[HSE06] α-dilithium oxide: calculated E_gap = 6.64 eV [expt.: optical gap 6.6 eV (optical absorption)]
[vdW-DF3-opt2] half-Heusler TiNiSn in F-43m: V/N = 17.2 Å³/atom [expt.: volume 17.44 Å³/atom (diffraction)]
[revTPSS] ScNi in Pm-3m, cubic: E_f = -0.45 eV/atom [expt.: formation enthalpy -89.4 kJ/mol (powder, direct synthesis calorimetry)]
[revPBE] cubic cobalt diselenide: a = 5.897 Å [expt.: a = 5.859 Å]
[HSE06] Ti5Ge3 in P63/mcm, hexagonal: a = 7.516 Å, lattice parameter c = 5.176 Å [expt.: a = 7.537, c = 5.223 Å (Mn5Si3 type, X-ray diffraction)]
[BEEF-vdW, with its ensemble's spread] srebrodolskite (dicalcium ferrite): E_f = -2.16 eV/atom [expt.: formation enthalpy -2133.8 kJ/mol (298 K)]
[r²SCAN+D4] antifluorite dilithium telluride in Fm-3m, cubic: V/N = 22.7 Å³/atom [expt.: volume 22.93 Å³/atom (diffraction)]
[optB86b-vdW] chalcopyrite silver indium ditelluride: E_f = -0.20 eV/atom [expt.: formation enthalpy -123 kJ/mol]
[PBE+D3] Sr(NO3)2 (strontium dinitrate) in Pa-3, cubic: a = 7.827 Å [expt.: a = 7.822 Å (173 K, diffraction)]
[HLE17] rock-salt MnO in Fm-3m, on the r2SCAN+U structure: calculated smallest valence-to-conduction band separation at the same k-point = 3.26 eV
[r²SCAN+rVV10] Ag6Mo10O33 in P-1, triclinic: V/N = 13.0 Å³/atom [expt.: volume 13.71 Å³/atom (diffraction)]
[LDA] BaGd2ZnO5 in Pnma, orthorhombic (remark: of the electrons alone, at long wavelengths): index of refraction = 2.22, linear birefringence = 0.0323